aluminum orthoborate (AlBO3) (Cc) | r²SCAN | volume: 10.1 Å³/atom [measured: AlBO3 (R-3c): volume 7.91 Å³/atom (diffraction)]
Al5Sb3Te3 (Pmm2), temperature: 300 | r2SCAN+rVV10 | lattice thermal conductivity in its best direction at 300 K by the Boltzmann equation in r2SCAN: 12.95 W/(m K) | mean lattice thermal conductivity with one isotope of each element at 300 K by the Boltzmann equation in r2SCAN: 8.89 W/(m K) | share of the heat-carrying phonons' scattering that is by four-phonon collisions at 300 K by the Boltzmann equation in r2SCAN: 16.7 % | free path beyond which half of the heat is carried at 300 K by the Boltzmann equation in r2SCAN: 55.6 nm | lattice thermal conductivity along a at 300 K by the Boltzmann equation in r2SCAN: 12.95 W/(m K) | lattice thermal conductivity along b at 300 K by the Boltzmann equation in r2SCAN: 5.58 W/(m K)
HfTaSi (hafnium tantalum silicide) (P4/mbm) | r²SCAN | magnetic moment: 0.00 μB/atom
CsLiGa2S2Cl4 (P1) | HSE | computed band gap: 4.74 eV